DFT results

| Compound | Symmetry | Case | Functional | Remark | Result | experimental value |
|---|---|---|---|---|---|---|
| C1 Ge2 O6 | C2, monoclinic | - | HSE06@PBE | - | computed smallest direct gap 5.798 eV | - |
| Br1 P1 Sc2 | P4/mmm, tetragonal | - | PET-MAD-S 1.6 (machine-learned potential) | - | lowest zone-centre optic mode frequency (negative when imaginary) 25.23 cm^-1 | - |
| Ge1 Pt1 | P2_13, cubic | - | PBEsol | - | formation energy from the elements -0.3 eV/atom | Ge1 Pt1 (Pnma): formation enthalpy -91 kJ/mol (by direct synthesis calorimetry) |
| Ga4 P1 Sb3 | P-43m, cubic | - | PET-OMat-S (machine-learned potential) | - | average volume per atom 28 Å3/atom | - |
| Bi1 Fe1 O6 Pb2 | Fm-3m, cubic | - | MACE-MPA-0 (machine-learned potential) | not the ground state | lowest zone-centre optic mode frequency (negative when imaginary) -189.5 cm^-1 | - |
| NaGaSeTe | P63mc | - | PBE+D3(BJ) | - | formation energy from the elements -0.2 eV/atom | - |
| Al4 W1 | Cm, monoclinic | uniaxially strained by +1% along [001], zero transverse strain | PBEsol | - | energy relative to the unstrained structure 1.091 meV/atom; uniaxial stress (tension positive) 2.309 GPa | - |
| Re1 S2 Se2 Sn1 | P3m1, trigonal | - | r²SCAN+rVV10 | - | density of states N(E) averaged over approximately E_F ± 0.2 eV 0.352 states/eV per atom | - |
| alpha-quartz-type GaAsO4 | - | uniaxial strain ε = -0.8% along [11-20] | PBEsol | - | energy relative to the unstrained structure 0.181 meV/atom; uniaxial stress (tension positive) -0.311 GPa | - |
| Al2 Cs2 O3 S1 | R-3m, rhombohedral | +0.75% isotropic strain within the (0001) plane | PBE | - | unit-cell parameter a 5.882 Å; length of lattice vector c 16.97 Å; density ρ 3.917 g cm⁻³; mean NN distance 2.266 Å; min. S–1NN distance 2.368 Å; longest S bond length in the first coordination shell 2.368 Å | - |
| Cd2 Se3 Te1 Zn2 | Pmm2, orthorhombic | - | PBE | - | modulus of rigidity (Hill average) 19.06 GPa; modulus of elasticity (Hill average) 50.33 GPa | - |
| Hf2 N2 Se1 | P-3m1, trigonal | lattice parameters set to Hf2N2S values | SevenNet-0 (machine-learned potential) | - | incompressibility 205 GPa | - |
| Mo1 Se6 W1 | P4mm, tetragonal | - | LDA | doubtful | density of states N(E) averaged over approximately E_F ± 0.2 eV 0.349 states/eV per atom | - |
| Fe3 Mn1 | R-3m, rhombohedral | +1% isotropic strain within the (11-20) plane | PBEsol | - | average volume per atom 11 Å3/atom | - |
| CaF2-type PtGa2 | - | - | PET-OMat-S (machine-learned potential) | - | formation energy from the elements -0.6 eV/atom | - |
| TiWGe | P-62m | at 6 GPa | PET-OMAD-S (machine-learned potential) | - | average volume per atom 15 Å3/atom | - |
| wurtzite InN | - | - | HSE03 | - | computed bandgap 0.5 eV | band gap 0.7 eV (approximate) |
| InSr2VO6 | P4/mmm | - | PET-MAD-S 1.6 (machine-learned potential) | - | lowest zone-centre optic mode frequency (negative when imaginary) -426.5 cm^-1 | - |
| La2 Mg1 Ni2 | P4/mbm, tetragonal | (001) biaxial strain, ε_∥ = +2%, ε_⊥ = 0 | PET-OMAD-S (machine-learned potential) | - | energy relative to the unstrained structure 6.693 meV/atom; half-trace of the in-plane stress tensor (compression negative) 2.369 GPa | - |
| anticotunnite Na2S | - | - | PBEsol+D3(BJ) | - | computed bandgap 2.4 eV | - |
| YSe2VO8 | Aem2 | - | PBE+U | - | average volume per atom 14 Å3/atom | volume 12.89 Å³/atom (298 K, diffraction) |
| B4 Nb1 Ti1 | P6/mmm, hexagonal | - | WC | - | density of states N(E) averaged over approximately E_F ± 0.2 eV 0.239 states/eV per atom | - |
| Nb4Se5Te3 | P3m1 | - | LDA | doubtful | density of states N(E) averaged over approximately E_F ± 0.4 eV 0.766 states/eV per atom | - |
| Ca2 Mn1 O9 P2 | C2/c, monoclinic | - | PBE+U | - | unit-cell parameter a 7.134 Å; cell length b 15.42 Å; length of lattice vector c 6.717 Å; angle β between the conventional lattice vectors a and c 120.4 deg | - |
| RbCu2FeF6 | Fm-3m | - | PBE+U | - | average volume per atom 18 Å3/atom | - |
| Ba1 O2 S1 Ti1 | P4/mmm, tetragonal | - | PBEsol | - | effective mass of electrons 0.34 mₑ | - |
| Ge3 N8 Si3 | Imm2, orthorhombic | -1% isotropic strain within the (001) plane | PBE | - | average volume per atom 9 Å3/atom | - |
| K3 Sb1 | P6_3/mmc, hexagonal | - | GLLB-SC | - | computed bandgap 2.4 eV | band gap 1.1 eV (hexagonal, Na3As type, n-type) |
| Bi2 Ga2 In1 Sb1 | P3m1, trigonal | -0.75% isotropic strain within the (0001) plane | r²SCAN | - | average volume per atom 33 Å3/atom | - |
| Al1 Ga1 P2 | Cm, monoclinic | - | vdW-DF-cx | - | effective mass of electrons 0.30 mₑ | - |
| Cs2CuBiBr6 | P4/mmm | - | revPBE | doubtful | density of states N(E) averaged over approximately E_F ± 0.2 eV 0.178 states/eV per atom | - |
| Al2 Mo1 | I4_1/amd, tetragonal | at p = 4 GPa | SCAN | - | computed bandgap 0.0 eV | Al2 Mo1 (phase not stated) at ambient pressure: band gap 0 eV (metallic, no gap) |